First-principles data

| compound | space group | system | functional | electron affinity [eV] | lab value |
|---|---|---|---|---|---|
| GaN (gallium nitride) | - | (10-10) face, 11.2 Å thick film | HSE06@PBE | 3.89 | electron affinity = 4.06 eV ((10-10) face, scanning tunnelling spectroscopy in vacuum) |
| AlGaInP3 | Imm2, #44 | (010) face, 7.9 Å thick film | GGA-PBEsol | 4.24 | - |
| Mg5S3Se2 | R3m | (11-20) surface, 4.1 Å film | rSCAN | 3.13 | - |
| Cd5S3Te2 | I-4m2, #119 | (100) face, 4.4 Å thick film | GGA-PBE | 3.86 | - |